formula, space group, case, method, remark, result, experiment
ZrHf2N4, Pnma, -, r²SCAN, -, V/N 12.2 Å^3/atom, -
Sc2SiS, Cmcm, (010) slab, r2SCAN+rVV10, -, E_surf 0.73 J/m^2, -
α-stannous sulfide, Pnma, -, "HSE06, on the structure from r2SCAN+rVV10", -, ε_∞ (HSE06) 11.89, "electronic permittivity = 19 (single crystal, along b, 300 K, oscillator fit to polarised far-infrared reflectivity)"
PtSeS, P3m1, -, r2SCAN+rVV10, -, net magnetization 0.00 μ_B/atom, -
ordered Mg1.5Zn0.5Au, P-3m1, (10-11) slab, r²SCAN, -, E_surf 0.98 J/m^2, -
chalcopyrite magnesium silicon arsenide, -, -, Boltzmann equation in the hybrid HSE06, -, "relative coherence contribution to the lattice thermal conductivity at 300 K (HSE06) 0.63 %; lattice thermal conductivity anisotropy ratio κ_max/κ_min at 300 K (BTE, HSE06) 1.00; LTC in the most thermally resistive direction at 300 K from the phonon Boltzmann equation at the HSE06 level 19.91 W m-1 K-1; mean phonon Γ/ω (HSE06, 300 K) 0.5 %; HSE06-BTE ⟨κ_l⟩ at 300 K 19.93 W m-1 K-1", -
Ti2PbCaO6, Pmc21, -, GGA-PBEsol, -, formation energy -2.80 eV atom⁻¹, -
In3ZnNa2, R-3m, (01-12) slab, r²SCAN, -, E_surf 0.45 J/m^2, -
CaCrSi4O10, P4/ncc, -, r2SCAN+U, -, V/N 12.9 Å^3/atom, volume = 12.86 Å³/atom (diffraction)
CoNb4Ge, P4/mcc, -, GGA-PBEsol, -, shear modulus 104 GPa; E-modulus 265 GPa, -
VZnBiO5, P21/c, -, r²SCAN, -, "lattice thermal conductivity along the most conductive direction at 300 K (BTE, r2SCAN) 1.79 W m-1 K-1", -
bridgmanite (magnesium metasilicate), -, -, r²SCAN, -, shear modulus 177 GPa; E-modulus 432 GPa, shear modulus = 184 GPa (orthorhombic perovskite); MgSiO3 (phase not stated): Young's modulus = 90 GPa (ceramic)
defect chalcopyrite cadmium indium telluride, -, -, r2SCAN+rVV10, -, crystal density 5.73 g/cc; formation energy ΔE_cp relative to the most competing phases -18 meV atom⁻¹; energy of cohesion 2.85 eV atom⁻¹, density = 5.9 g/cm³ (defect chalcopyrite)
murdochite-type MnNi6O8, Fm-3m, -, r²SCAN, the magnetic order is undecided, net magnetization 0.20 μ_B/atom, -
NbKSe2, P63/mmc, -, r2SCAN+rVV10, -, compression modulus 67 GPa, -
NiTi2O10P2, P21/c, -, r2SCAN+U, -, compression modulus 114 GPa, -
CrP2O7, P21, -, derived from displacements and Berry phases for the dielectric response (r2SCAN+U), -, mean polar phonon frequency 359 cm⁻¹, -
strontium orthogermanate, P21/c, -, HSE, -, static ε_r 12.9, -
SnZnSbP, Cc, "temperature: 300, mass of: P, mass: 121.8", "Boltzmann equation in r2SCAN+rVV10, with P's mass set to 121.8", -, "Tr(κ_ph)/3 at T = 300 K from the phonon Boltzmann equation at the r2SCAN level, with one atomic species assigned a different mass 13.37 W m-1 K-1; r2SCAN Boltzmann-transport lattice thermal conductivity κ_l along the best-conducting direction at 300 K after mass substitution on one element 13.97 W m-1 K-1; lattice thermal conductivity along the least conductive direction at 300 K (BTE, r2SCAN, one element's atomic mass modified) 12.88 W m-1 K-1; lattice thermal conductivity anisotropy κ_max/κ_min at 300 K with one element's mass changed (BTE, r2SCAN) 1.08; isotopically pure average lattice thermal conductivity at 300 K (r2SCAN, BTE, one element's mass changed) 13.65 W m-1 K-1; average phonon linewidth-to-frequency ratio at 300 K from the r2SCAN Boltzmann transport equation with the mass of one element modified 0.73 %", -
Cr3ScMg2S8, R-3m, -, r2SCAN+rVV10, -, crystal density 3.10 g/cc; formation energy ΔE_cp relative to the most competing phases 21 meV atom⁻¹; energy of cohesion 4.56 eV atom⁻¹, -
TaTi3, Imm2, -, r²SCAN, the magnetic order is undecided, maximum magnetic moment on an individual atom 0.40 Bohr magnetons; saturation magnetization 0.00 T; abs(P(E_F)) 0.00 %; energy gain of the FM state over the most stable alternative spin configuration -4 meV per magnetic atom, -
BaSb2O(BO3)2, Pnma, -, derived from a symmetry test for piezoelectricity, -, piezoelectric sensing figure of merit of a clamped film 0.0 GV/m, -
yttrium aluminium monoclinic (Y4Al2O9), -, -, HSE, -, calculated band gap E_g 6.03 eV, -
IrScSi2, Pnma, -, r²SCAN, -, formation energy -0.94 eV atom⁻¹, -
corundum-type Nb2Mg4O9, -, -, r2SCAN+rVV10, -, compression modulus 164 GPa, -
Cr2InKO8, R-3, -, HSE, -, calculated band gap E_g 4.06 eV, -
VMg2O3, I4/mmm, -, r2SCAN+U, -, formation energy -2.73 eV atom⁻¹, -
monoclinic double perovskite TaDySr2O6, -, -, r2SCAN+rVV10, 4f levels left out, calculated band gap E_g 4.43 eV, -
ordered Mg0.75Zn0.25S, P-43m, "temperature: 300, mass of: Zn, mass: 112.4", "Boltzmann equation in r2SCAN, with Zn's mass set to 112.4", -, "Tr(κ_ph)/3 at T = 300 K from the phonon Boltzmann equation at the r2SCAN level, with one atomic species assigned a different mass 14.52 W m-1 K-1; r2SCAN Boltzmann-transport lattice thermal conductivity κ_l along the best-conducting direction at 300 K after mass substitution on one element 14.52 W m-1 K-1; lattice thermal conductivity along the least conductive direction at 300 K (BTE, r2SCAN, one element's atomic mass modified) 14.52 W m-1 K-1; lattice thermal conductivity anisotropy κ_max/κ_min at 300 K with one element's mass changed (BTE, r2SCAN) 1.00; isotopically pure average lattice thermal conductivity at 300 K (r2SCAN, BTE, one element's mass changed) 15.20 W m-1 K-1; average phonon linewidth-to-frequency ratio at 300 K from the r2SCAN Boltzmann transport equation with the mass of one element modified 0.92 %", -
Cu6ZnFe2Sn3S12, I-4, (110) surface, r²SCAN, -, E_surf 0.57 J/m^2, -
Cd3ZnS4, I-42m, -, HISS, -, calculated E_g (HISS) 2.80 eV; calculated HISS minimum direct gap minus fundamental gap 0.00 eV, -
Sr2RhO4, I4/mmm, -, r²SCAN, -, V/N 13.7 Å^3/atom, -